Computed values

At the DFT-PBE level, Ce2CoZrO6 in #225 shows a ρ of 6.945 g cm⁻³, a nearest-neighbor distance averaged over all atoms of 2.116 angstrom, a cell parameter a of 7.955 angstrom and a mean bond length between the Ce site and its 12 nearest neighbours of 2.813 angstrom.
According to DFT-PBE, HfMg in #187 has a ρ of 7.657 g cm⁻³, a nearest-neighbor distance averaged over all atoms of 3.049 angstrom, a cell parameter a of 3.049 angstrom, a cell parameter along the c axis of 5.462 angstrom and a mean bond length between the Mg site and its 12 nearest neighbours of 3.149 angstrom.
At the DFT-PBE level, SrAl2SnO6 in #155 shows a ρ of 5.493 g cm⁻³, a nearest-neighbor distance averaged over all atoms of 1.983 angstrom, a cell parameter a of 5.317 angstrom, a cell parameter along the c axis of 13.20 angstrom and a mean bond length between the Al site and its 3 nearest neighbours of 1.855 angstrom.
At the DFT-r2SCAN level, ZrHfMo2Si4 in Pmm2 shows a ρ of 7.274 g cm⁻³, a nearest-neighbor distance averaged over all atoms of 2.560 angstrom, a cell parameter a of 3.562 angstrom, a b lattice parameter of 7.311 angstrom, a cell parameter along the c axis of 5.032 angstrom and a mean bond length between the Hf site and its 4 nearest neighbours of 2.708 angstrom.
At the DFT-PBEsol level, La4Hf3O12 in #148 shows a ρ of 8.421 g cm⁻³, a nearest-neighbor distance averaged over all atoms of 2.124 angstrom, a cell parameter a of 5.762 angstrom, a cell parameter along the c axis of 26.40 angstrom and a mean bond length between the Hf site and its 6 nearest neighbours of 2.077 angstrom.
At the DFT-PBEsol level, Y2GaInN4 in R3m shows a ρ of 6.867 g cm⁻³, a nearest-neighbor distance averaged over all atoms of 2.306 angstrom, a cell parameter a of 3.324 angstrom, a cell parameter along the c axis of 31.72 angstrom and a mean bond length between the Ga site and its 6 nearest neighbours of 2.236 angstrom.
According to DFT-PBEsol, InAu2PbSn2 in #160 has a ρ of 10.51 g cm⁻³, a nearest-neighbor distance averaged over all atoms of 2.859 angstrom, a cell parameter a of 4.669 angstrom, a cell parameter along the c axis of 23.93 angstrom and a mean bond length between the In site and its 4 nearest neighbours of 2.827 angstrom.
At the DFT-PBEsol level, Hg2SSe in #160 shows a ρ of 7.812 g cm⁻³, a cell parameter a of 4.250 angstrom and a mean bond length between the Hg site and its 4 nearest neighbours of 2.606 angstrom.
According to DFT-PBEsol, Hf3Ag in #221 has a ρ of 13.39 g cm⁻³, a nearest-neighbor distance averaged over all atoms of 3.044 angstrom, a cell parameter a of 4.305 angstrom and a mean bond length between the Hf site and its 12 nearest neighbours of 3.044 angstrom.
At the DFT-PBEsol level, Sr6CN2S in #123 shows a ρ of 4.046 g cm⁻³, a nearest-neighbor distance averaged over all atoms of 2.675 angstrom, a cell parameter a of 4.950 angstrom, a cell parameter along the c axis of 10.01 angstrom and a mean bond length between the S site and its 12 nearest neighbours of 3.643 angstrom.
At the DFT-PBEsol level, Cd3PbTe4 in #38 shows a ρ of 5.901 g cm⁻³, a nearest-neighbor distance averaged over all atoms of 2.852 angstrom, a cell parameter a of 4.636 angstrom, a b lattice parameter of 9.661 angstrom, a cell parameter along the c axis of 13.25 angstrom and a mean bond length between the Te site and its 4 nearest neighbours of 2.895 angstrom.
At the DFT-PBEsol level, LiCrS2 in #12 shows a ρ of 3.426 g cm⁻³, a nearest-neighbor distance averaged over all atoms of 2.417 angstrom, a cell parameter a of 5.818 angstrom, a b lattice parameter of 3.441 angstrom, a cell parameter along the c axis of 5.959 angstrom and a conventional unit-cell parameter β of 90.49 deg. Experimentally, LiCrS2 (ordered NiAs type, P-3m1) has a density of 3.26 g/cm³ (X-ray density, X-ray diffraction).
According to DFT-PBEsol, half-Heusler NiMnSb in F-43m (+1.2% uniaxial strain along [001]) has a ρ of 7.917 g cm⁻³, a nearest-neighbor distance averaged over all atoms of 2.522 angstrom, a minimum distance from Mn to its nearest neighbors of 2.522 angstrom, a distance from Mn to its farthest first-shell neighbor of 2.522 angstrom and a strain averaged over the two transverse directions of -0.398 %. When unstrained NiMnSb (C1_b half-Heusler, F-43m) is measured, the density is 7530 kg/m³.
According to DFT-PBEsol, Ge3As4 in #220 (biaxially strained by +0.8% in the (001) plane) has a ρ of 5.559 g cm⁻³, a nearest-neighbor distance averaged over all atoms of 2.477 angstrom, a minimum distance from Ge to its nearest neighbors of 2.477 angstrom, a distance from Ge to its farthest first-shell neighbor of 2.480 angstrom and a perpendicular strain ε⊥ along the (001) normal of -1.551 %.
According to DFT-PBE, C15 NaPt2 in Fd-3m has a ρ of 12.62 g cm⁻³, a nearest-neighbor distance averaged over all atoms of 2.833 angstrom, a cell parameter a of 7.576 angstrom and a mean bond length between the Pt site and its 6 nearest neighbours of 2.679 angstrom. Measurements on it find a = 7.48 Å (C15 Cu2Mg type).
According to DFT-r2SCAN, NbW2TaSi5 in #8 has a ρ of 9.719 g cm⁻³, a nearest-neighbor distance averaged over all atoms of 2.566 angstrom, a cell parameter a of 8.909 angstrom, a b lattice parameter of 3.309 angstrom, a cell parameter along the c axis of 9.402 angstrom and a conventional unit-cell parameter β of 105.4 deg.
At the DFT-PBE level, Zn2SSe in #115 shows a ρ of 4.595 g cm⁻³, a nearest-neighbor distance averaged over all atoms of 2.400 angstrom, a cell parameter a of 3.954 angstrom, a cell parameter along the c axis of 5.588 angstrom and a mean bond length between the Zn site and its 4 nearest neighbours of 2.422 angstrom.
According to DFT-PBE, TiNbCo4 in #216 (biaxially strained by +0.75% in the (001) plane) has a ρ of 8.290 g cm⁻³, a nearest-neighbor distance averaged over all atoms of 2.489 angstrom, a minimum distance from Nb to its nearest neighbors of 2.764 angstrom, a distance from Nb to its farthest first-shell neighbor of 2.904 angstrom and a perpendicular strain ε⊥ along the (001) normal of -0.649 %.
According to DFT-PBE, Ti2CoSi in #216 (biaxially strained by +2% in the (001) plane) has a ρ of 5.447 g cm⁻³, a nearest-neighbor distance averaged over all atoms of 2.626 angstrom, a minimum distance from Co to its nearest neighbors of 2.626 angstrom, a distance from Co to its farthest first-shell neighbor of 2.626 angstrom and a perpendicular strain ε⊥ along the (001) normal of -1.868 %.
According to DFT-PBEsol, Na3SbS3 in R3c has a ρ of 3.032 g cm⁻³, a nearest-neighbor distance averaged over all atoms of 2.618 angstrom, a cell parameter a of 11.55 angstrom, a cell parameter along the c axis of 8.159 angstrom and a mean bond length between the Na site and its 3 nearest neighbours of 2.852 angstrom.
At the r2SCAN+D3(BJ) level, InB7P8 in #25 shows a ρ of 2.579 g cm⁻³, a nearest-neighbor distance averaged over all atoms of 1.894 angstrom, a cell parameter a of 3.295 angstrom, a b lattice parameter of 14.61 angstrom, a cell parameter along the c axis of 5.863 angstrom and a mean bond length between the In site and its 3 nearest neighbours of 2.163 angstrom.
According to DFT-PBE, Mg4AgBi2Sb3 in #6 has a ρ of 5.607 g cm⁻³, a nearest-neighbor distance averaged over all atoms of 2.911 angstrom, a cell parameter a of 7.436 angstrom, a b lattice parameter of 4.894 angstrom, a cell parameter along the c axis of 8.120 angstrom and a conventional unit-cell parameter β of 97.89 deg.
At the DFT-PBE level, CuTlO2 in #166 shows a ρ of 9.755 g cm⁻³ and a cell parameter a of 3.335 angstrom.
According to DFT-r2SCAN, Cu2SnWO6 in #148 has a ρ of 7.939 g cm⁻³, a nearest-neighbor distance averaged over all atoms of 1.965 angstrom, a cell parameter a of 5.226 angstrom, a cell parameter along the c axis of 13.95 angstrom and a mean first-shell distance at the Cu site of 2.254 angstrom.
According to DFT-PBEsol, MnGeS2 in #47 has a ρ of 4.601 g cm⁻³, a nearest-neighbor distance averaged over all atoms of 2.572 angstrom, a cell parameter a of 3.660 angstrom, a b lattice parameter of 3.674 angstrom, a cell parameter along the c axis of 5.145 angstrom and a mean bond length between the S site and its 6 nearest neighbours of 2.586 angstrom.
According to DFT-PBEsol, Mo2As3 in C2/m has a ρ of 8.173 g cm⁻³, a nearest-neighbor distance averaged over all atoms of 2.505 angstrom, a cell parameter a of 13.31 angstrom, a b lattice parameter of 3.214 angstrom, a cell parameter along the c axis of 9.595 angstrom and a conventional unit-cell parameter β of 124.4 deg. When it is measured, b = 3.235, c = 9.643 Å (quoted from ICSD 43184, on the paper's own axes).
At the PBE+D3(BJ) level, ReVS2Se2 in #187 shows a ρ of 6.985 g cm⁻³, a nearest-neighbor distance averaged over all atoms of 2.430 angstrom, a cell parameter a of 3.254 angstrom, a cell parameter along the c axis of 11.90 angstrom and a mean bond length between the Re site and its 6 nearest neighbours of 2.393 angstrom.
At the DFT-PBE level, MgAl in #123 shows a ρ of 2.213 g cm⁻³ and a nearest-neighbor distance averaged over all atoms of 3.007 angstrom.
At the DFT-PBEsol level, Sr2VSnS6 in #164 shows a ρ of 4.037 g cm⁻³, a nearest-neighbor distance averaged over all atoms of 2.580 angstrom, a cell parameter a of 6.557 angstrom, a cell parameter along the c axis of 5.936 angstrom and a mean bond length between the V site and its 6 nearest neighbours of 2.401 angstrom.
At the DFT-PBEsol level, Pb2TiSnO6 in #38 shows a ρ of 8.557 g cm⁻³, a nearest-neighbor distance averaged over all atoms of 2.022 angstrom, a cell parameter a of 7.920 angstrom, a b lattice parameter of 5.705 angstrom, a cell parameter along the c axis of 5.815 angstrom and a mean bond length between the Pb site and its 12 nearest neighbours of 2.869 angstrom.
At the DFT-PBEsol level, MgZn in #227 shows a ρ of 4.360 g cm⁻³, a nearest-neighbor distance averaged over all atoms of 2.810 angstrom, a cell parameter a of 6.489 angstrom and a mean bond length between the Mg site and its 8 nearest neighbours of 2.810 angstrom.
At the DFT-PBE level, Nb2WCN2 in #46 shows a ρ of 10.46 g cm⁻³, a nearest-neighbor distance averaged over all atoms of 2.210 angstrom, a cell parameter a of 5.739 angstrom, a b lattice parameter of 8.857 angstrom and a cell parameter along the c axis of 5.116 angstrom.